First-principles data

At the PET-OMAD-S (machine-learned potential) level, AlAu2Ti (space group Fm-3m, No. 225) (remark: without LO-TO splitting) shows a highest zone-center phonon frequency of 227 cm-1.
According to PBEsol, Bi2CaMg2 (space group P-3m1, No. 164) (remark: without LO-TO splitting) has a highest zone-center phonon frequency of 233 cm-1.
At the PBEsol level, 4H hexagonal Ag (remark: without LO-TO splitting) shows a highest zone-center phonon frequency of 176 cm-1.
At the r2SCAN level, CNNbTi (space group P3m1, No. 156) (remark: without LO-TO splitting) shows a highest zone-center phonon frequency of 682 cm-1.
In the lab, GeTe (R3m) at ambient pressure shows a highest zone-centre phonon of 123 cm⁻¹ (Raman). According to PBEsol, rhombohedral GeTe (pressurized to 1.5 GPa) (remark: without LO-TO splitting) has a highest zone-center phonon frequency of 112 cm-1.
At the r2SCAN level, hcp Cd (space group P63/mmc, No. 194) (+1.6% uniaxial strain parallel to [0001]) (remark: without LO-TO splitting) shows a highest zone-center phonon frequency of 78 cm-1.
According to PET-OMAD-S (machine-learned potential), In3P2N (space group I-4m2) (remark: without LO-TO splitting) has a highest zone-center phonon frequency of 414 cm-1.
At the LDA level, TaNbC2 (space group P4/mmm) (remark: without LO-TO splitting) shows a highest zone-center phonon frequency of 619 cm-1.
At the MACE-MPA-0 (machine-learned potential) level, CHfN2Zr2 (space group I4/mmm, No. 139) (remark: without LO-TO splitting) shows a highest zone-center phonon frequency of 554 cm-1.
In the lab, C (diamond, Fd-3m) shows a highest zone-centre phonon of 1332 cm⁻¹ (single crystal, Raman). At the PET-OMAD-S (machine-learned potential) level, lonsdaleite (C) (space group P63/mmc) (remark: without LO-TO splitting) shows a highest zone-center phonon frequency of 1279 cm-1.
At the PET-OMAD-S (machine-learned potential) level, LiMgPdSn (space group F-43m, No. 216) (remark: without LO-TO splitting) shows a highest zone-center phonon frequency of 344 cm-1.
According to PBEsol, LuS4V (space group I41/amd, No. 141) (remark: without LO-TO splitting) has a highest zone-center phonon frequency of 518 cm-1.